Compound & Symmetry & Case & Theory & Remark & Result & experiment \\
\hline
CuMnO2 & P-1 & Ag replacing Cu (Ag_Cu), on 1 of 8 sublattice sites & HSE03 & - & calculated largest gap near E_F 1.780 eV; calculated energy gap between occupied and unoccupied states 1.780 eV; total spin magnetic moment of the cell 0.000 μ_B; highest spin magnetic moment among all atomic sites 3.734 μ_B & - \\
Cd2SeTe & P2 & neutral Te-on-Se antisite (Te_Se) (site 2 of 2), 24-atom supercell & DFT-PBEsol & doubtful: it relaxed to a cell whose proportions differ from the given one's by over 8% & calculated largest gap near E_F 0.546 eV; calculated energy gap between occupied and unoccupied states 0.546 eV & - \\
rutile GeO2 & P42/mnm & - & BLYP & - & calculated largest gap near E_F 1.234 eV; calculated energy gap between occupied and unoccupied states 1.234 eV & band gap = 4.68 eV (rutile, 10 K, optical absorption) \\
Zn2Sn3O8 & P6_3mc & neutral vacant Zn site (Vac_Zn) (4-fold site), 26-atom supercell & HSE06@PBE & - & calculated largest gap near E_F 1.950 eV; calculated energy gap between occupied and unoccupied states 1.185 eV; total spin magnetic moment of the cell 2 μ_B; highest spin magnetic moment among all atomic sites 0.260 μ_B & - \\
Zn6Te5Se & P31m & - & DFT-HSE06 & - & calculated largest gap near E_F 2.039 eV; calculated energy gap between occupied and unoccupied states 2.039 eV & - \\
anhydrite (CaSO4) & - & In replacing Ca (In_Ca), on 1 of 8 sublattice sites & DFT-r2SCAN & - & calculated largest gap near E_F 3.542 eV; calculated energy gap between occupied and unoccupied states 0.854 eV & - \\
glaserite K3NaS2O8 & - & Cs replacing K (Cs_K) (20-fold site), on 1 of 9 sublattice sites & HSE06@PBE & - & calculated largest gap near E_F 7.317 eV; calculated energy gap between occupied and unoccupied states 7.317 eV & - \\
NaLiC2 & C2 & Ba replacing Na (Ba_Na) (14-fold site), on 1 of 6 sublattice sites & DFT-PBEsol & - & calculated largest gap near E_F 2.798 eV; calculated energy gap between occupied and unoccupied states 0.000 eV & - \\
beta-Si3N4 & - & O replacing N (O_N) (site 2 of 2), 6.25% O-doped & DFT-PBE & - & calculated largest gap near E_F 3.967 eV; calculated energy gap between occupied and unoccupied states 0.000 eV & undoped Si3N4 (amorphous): band gap = 5.0 eV (298 K) \\
Cd4SeTe3 & P3m1 & - & HSE06@PBE & - & calculated largest gap near E_F 0.951 eV; calculated energy gap between occupied and unoccupied states 0.951 eV & - \\
M-type LuTaO4 & C2/c & W substituting for Ta, 1 in 4 & LAK & - & calculated largest gap near E_F 2.781 eV; calculated energy gap between occupied and unoccupied states 0.850 eV & - \\
Tl4TiSnF12 & P-3m1 & - & DFT-HSE06 & - & calculated largest gap near E_F 4.740 eV; calculated energy gap between occupied and unoccupied states 4.740 eV & - \\
vacancy-ordered double perovskite Rb2TeCl6 & - & neutral vacant Te site (Vac_Te), 36-atom supercell & PBEsol0 & - & calculated largest gap near E_F 3.118 eV; calculated energy gap between occupied and unoccupied states 1.369 eV & undoped Rb2TeCl6 (Fm-3m): optical gap = 2.38 eV (300 K, diffuse reflectance) \\
Sc2In2GaN5 & R3m & C replacing N (C_N) (next to 3 In and 3 Sc), on 1 of 20 sublattice sites & DFT-PBE & - & calculated largest gap near E_F 0.731 eV; calculated energy gap between occupied and unoccupied states 0.000 eV & - \\
Sn2GeSiO8 & Imm2 & Bi substituting for Sn (site 2 of 2), 16.7% Bi & DFT-HSE06 & doubtful: the run may have ended in a false, metastable or unconverged electronic or spin state & calculated largest gap near E_F 1.587 eV; total spin magnetic moment of the cell 0.000 μ_B; highest spin magnetic moment among all atomic sites 0.000 μ_B & - \\
C & Fd-3m & - & DFT-r2SCAN & - & calculated largest gap near E_F 4.396 eV; calculated energy gap between occupied and unoccupied states 4.396 eV & band gap = 5.5 eV (diamond, 298 K) \\
Ba2ZrSnO6 & P4/mmm & In replacing Zr (In_Zr), on 1 of 4 sublattice sites & DFT-HSE06 & - & calculated largest gap near E_F 4.565 eV; calculated energy gap between occupied and unoccupied states 0.000 eV & undoped BaZr0.5Sn0.5O3 (alloy, Pm-3m): band gap = 4.2 eV (UV-vis diffuse reflectance at room temperature) \\
ScPb2TaO6 & Pmm2 & Bi replacing Pb (Bi_Pb), on 1 of 8 sublattice sites & PW91 & - & calculated largest gap near E_F 2.420 eV; calculated energy gap between occupied and unoccupied states 0.000 eV & - \\
Mg2BeZn2S5 & R3m & Cl replacing S (Cl_S) (next to 1 Be and 3 Zn), on 1 of 20 sublattice sites & DFT (LDA) & - & calculated largest gap near E_F 2.600 eV; calculated energy gap between occupied and unoccupied states 0.000 eV & - \\
TiSiC2 & Cm & - & TPSS & - & calculated largest gap near E_F 0.627 eV; calculated energy gap between occupied and unoccupied states 0.627 eV & - \\
monoclinic In2Ge2O7 & - & N replacing O (N_O) (site 2 of 3), 14.3% N-doped & HSE06@PBE & - & calculated largest gap near E_F 2.195 eV; calculated energy gap between occupied and unoccupied states 2.195 eV; total spin magnetic moment of the cell 1 μ_B; highest spin magnetic moment among all atomic sites 0.295 μ_B & undoped In2Ge2O7 (C2/m): band gap = 4.43 eV \\
InGaP2 & P3m1 & Mg replacing In (Mg_In) (site 1 of 2), on 1 of 8 sublattice sites & DFT-PBEsol & - & calculated largest gap near E_F 0.812 eV; calculated energy gap between occupied and unoccupied states 0.000 eV & InGaP2 (phase not stated): band gap = 1.83 eV (p-type layer in tandem cell) \\
MoSSe & P3m1 & - & HSE06@PBE & - & calculated largest gap near E_F 1.119 eV; calculated energy gap between occupied and unoccupied states 1.119 eV & MoSSe (P3m1): band gap = 1.96 eV (film, 1 layer, 13 K, scanning tunnelling spectroscopy) \\
Ge3Si5 & Pm & - & DFT (LDA) & - & calculated largest gap near E_F 0.322 eV; calculated energy gap between occupied and unoccupied states 0.322 eV & - \\